YRhZn2 (Cmcm), (170) surface / r2SCAN / WF 3.46 eV
CuCrO<sub>2</sub> (R-3m) / r2SCAN+U+rVV10 / bulk modulus B 174 GPa [observed: bulk modulus 156.7 GPa (powder, high-pressure X-ray diffraction)]
hcp Sc(0001) slab (P6<sub>3</sub>/mmc) / r2SCAN / surface energy σ 1.38 J m-2
MoSeS (P-3m1), nitrogen on the sulfur site (N<sub>S</sub>) / the study of a defect (r2SCAN+rVV10, along one configuration coordinate) / defect emission linewidth (FWHM) at T = 300 K 0.12 eV
natisite-type Li<sub>2</sub>TiSiO<sub>5</sub> / a search for hops corrected in HSE06 (with a learned potential, which alone relaxed some or all structures) (remark: here with no correction for the supercell's size) / 3D migration barrier of interstitial H (HSE06) 0.685 eV
Gd2ZrN3 (P-3m1) / r2SCAN / bulk modulus B 192 GPa
Ir<sub>3</sub>Si (I4/mcm) / r2SCAN / mean E<sub>vac</sub> for a set of vacancies 1.66 eV
LaNi<sub>2</sub>SbAs (P4/nmm) / r2SCAN / ΔE<sub>f</sub> -0.85 eV per atom